Simulation summary

| formula | symmetry | case | experimental value | method | remark | result |
|---|---|---|---|---|---|---|
| Bi2Cu4CoPt5 | Cm | - | - | r²SCAN | - | formation energy -0.01 eV per atom |
| wolframite NbInO4 | - | uniaxial strain ∥ [010]: +1.5% | - | PET-OMat-S (machine-learned potential) | - | energy relative to the unstrained cell 1.261 meV/atom; uniaxial stress, positive in tension 2.102 GPa |
| InCsBr3 | R-3 | - | - | PBEsol | - | lattice constant a 8.102 Å; lattice constant c 19.30 Å; density 4.427 g/cm³; mean distance to the nearest neighbour 2.937 Å |
| ordered In0.6Al0.4P | R3m | - | In0.6Al0.4P (alloy, P63mc): band gap 2.23 eV (nanostructure, 300 K, photoluminescence) | PBEsol | - | calculated band gap 1.14 eV |
| Pb5Si8C | R3m | - | - | r²SCAN | - | volume 23.0 Å³ per atom |
| Ti5In3 | Cmmm | on the lattice of Ti5Mg3 | - | r²SCAN | - | elastic Debye temperature 367.3 K |
| Hg2C | Fm-3m | - | - | WC | - | volume 17.7 Å³ per atom |
| anatase TiO2 | - | (001) biaxial strain, ε = +1% | unstrained TiO2 (I41/amd): volume 11.35 Å³/atom (298 K, diffraction) | PBEsol+U | - | volume 11.7 Å³ per atom |
| Al2Co8MoTi | P3m1 | - | - | SevenNet-l3i5 (machine-learned potential) | - | formation energy -0.24 eV per atom |
| AlInO3 | R3c | -3% (10-10) biaxial strain, out-of-plane dimension fixed | - | GW (G0W0@HSE06) | - | calculated smallest direct gap 5.074 eV |
| AlNiLa2O6 | R-3 | ferromagnetic | - | r²SCAN | - | volume 11.1 Å³ per atom |
| Pb7S3SeTe3 | R3m | - | - | BEEF-vdW | doubtful: it includes the strain energy of another functional's geometry | formation energy -0.51 eV per atom |
| YGeTaO6 | P-31c | - | - | SevenNet-l3i5 (machine-learned potential) | - | volume 12.5 Å³ per atom |
| zinc blende GaN | F-43m | uniaxial strain ∥ [110]: +0.8% | unstrained GaN (zincblende, F-43m): electron mass 0.15 m_e (band edge) | PBEsol | - | mean electron effective mass 0.16 electron masses |
| Al2Mn3PdZr2 | P3m1 | nonmagnetic calculation | - | r²SCAN | - | volume 15.6 Å³ per atom |
| cubic Mg2Ge | - | uniaxial ε_[001] = +2%, ε⊥ = 0 | unstrained Mg2Ge (cubic, Fm-3m): band gap 0.55 eV | LDA | doubtful: the gap is so narrow that the bands may be crossed or inverted | calculated band gap 0.10 eV |